Computed values

r2SCAN+rVV10 run on Li2AlB2 (#166) finished: volume per atom = 12.3 Å³/atom
r2SCANh run on ordered HgZr0.125Ti0.875O3 (#146) finished: volume per atom = 11.7 Å³/atom
DFT-r2SCAN run on KSrTiTaO6 (#216) finished: volume per atom = 12.3 Å³/atom
r2SCAN+rVV10 run on MgBeSe2 (#156) finished: volume per atom = 19.6 Å³/atom
DFT-r2SCAN run on Li2CuAlSi2 (P-4m2) finished: volume per atom = 16.0 Å³/atom
r2SCAN+U+rVV10 run on V3(O2)F13 (P-1) finished: volume per atom = 13.4 Å³/atom
r2SCAN+rVV10 run on Zr3Se2S (#189) finished: volume per atom = 19.2 Å³/atom
DFT-HSE06 run on ordered Ga0.75Al0.25N (#6) finished: volume per atom = 11.1 Å³/atom
r2SCAN+rVV10 run on ZrTi2Nb4In (#99) finished: volume per atom = 18.7 Å³/atom
r2SCAN+rVV10 run on ordered Cs2Si2Te1.5Se3.5 (#9) finished: volume per atom = 36.4 Å³/atom
DFT-r2SCAN run on NiCr4Te4 (#215) finished: volume per atom = 22.0 Å³/atom
r2SCAN+U run on WO3 (#109) finished: volume per atom = 17.1 Å³/atom [measured: WO3 (P21/c): volume = 13.22 Å³/atom (diffraction)]
DFT-HSE06 run on Mg2Al3O6 (I-43m) finished: volume per atom = 13.8 Å³/atom
DFT-r2SCAN run on Dy3PbC (#221) finished: volume per atom = 23.4 Å³/atom
DFT-r2SCAN run on La4Os6O19 (#197) finished: volume per atom = 12.8 Å³/atom [measured: volume = 12.78 Å³/atom (diffraction)]
DFT-r2SCAN run on 1T-PdS2 (P-3m1) finished: volume per atom = 19.8 Å³/atom [measured: PdS2 (Pbca): volume = 18.99 Å³/atom (diffraction)]
DFT-HSE06 run on Ba2DyBiO6 (#148) finished: volume per atom = 15.7 Å³/atom [measured: Ba2DyBiO6 (Fm-3m): volume = 15.81 Å³/atom (diffraction)]
r2SCAN+rVV10 run on As2Te2Se (P21/c) finished: volume per atom = 29.2 Å³/atom
HSE06+D3 run on GeSbSe2F (#12) finished: volume per atom = 21.6 Å³/atom
DFT-r2SCAN run on CoRh2 (Cm) finished: volume per atom = 13.0 Å³/atom
r2SCAN+rVV10 run on In2TeO5 (P-1) finished: volume per atom = 13.5 Å³/atom
DFT-r2SCAN run on Nd2Zn6Ge3 (#189) finished: volume per atom = 18.6 Å³/atom [measured: volume = 18.75 Å³/atom (diffraction)]
DFT-r2SCAN run on La3BiO4 (#123) finished: volume per atom = 22.3 Å³/atom
DFT-r2SCAN run on TlAl3Te5 (#198) finished: volume per atom = 32.5 Å³/atom